How well do first-principles methods describe C12H16Cl2CuN4O2 (P-1)?

Volume
- calculated, HSE06+D3(BJ): 9.898 Å³/atom
- calculated, r²SCAN+rVV10: 9.61 Å³/atom
- calculated, rVV10: 9.775 Å³/atom
- calculated, r²SCAN+D3(BJ): 9.713 Å³/atom
- measured: 10.06 Å³/atom (123 K, diffraction)